First-principles data

- orthorhombic ordered Mg0.6Zn0.4O [Immm], (010) surface plane, 8.6 Å thick layer: DFT (r2SCAN) VBM depth below vacuum 5.3 eV
- orthorhombic Ga3As2Sb [Imm2], (010) surface plane, 6.3 Å thick layer: AM05 VBM depth below vacuum 4.5 eV
- hexagonal tungsten disulfide (WS2) [P6_3/mmc], two-dimensional crystal, 3L: DFT (LDA) VBM depth below vacuum 5.4 eV; vs experimental value: WS2 (R3m): ionisation energy 5.74 eV (film, 1 layer)
- tetragonal KH2N [P4_2/ncm], (100) surface plane, 9.9 Å thick layer: DFT-PBEsol VBM depth below vacuum 3.7 eV